Computed values

Q: What does HSE06 hybrid DFT give for GaN2SiTa4 (space group P-6m2, no. 187)?
A: The calculated energy band gap is 0.0 eV.

Q: What does LAK give for AlSiCN (space group P3m1) (at 4 GPa)?
A: The calculated energy band gap is 4.4 eV.

Task: estimate the r2SCAN meta-GGA result for LiAgPb2I6 (space group R3) (at 4 GPa).
Answer: calculated energy band gap 2.8 eV

Task: estimate the HSE06 hybrid DFT result for wolframite InTaO4 (space group P2/c).
Answer: calculated energy band gap 5.3 eV

Q: What does MS-PBEl give for tantalum disilicide (space group Cmcm, no. 63)?
A: The calculated energy band gap is 0.0 eV.
Experiment gives TaSi2 (P6222) a band gap of 0 eV (a metal, no gap).

Q: What does mTASK give for K2Ag2ThS4 (space group C2/m)?
A: The calculated energy band gap is 2.8 eV.

Task: estimate the PBEsol0 result for chalcopyrite magnesium silicon nitride (space group I-42d, no. 122) (+1.5% uniaxial strain along [110]).
Answer: calculated energy band gap 5.4 eV
As measured, unstrained MgSiN2 (wurtzite-type superstructure, orthorhombic, Pna21) has a band gap of 5.6 eV (powder, X-ray absorption and emission spectroscopy).

Q: What does vdW-DF3-opt1 give for MgCd3S2Se2 (space group R3m) (at 3 GPa)?
A: The calculated energy band gap is 0.8 eV.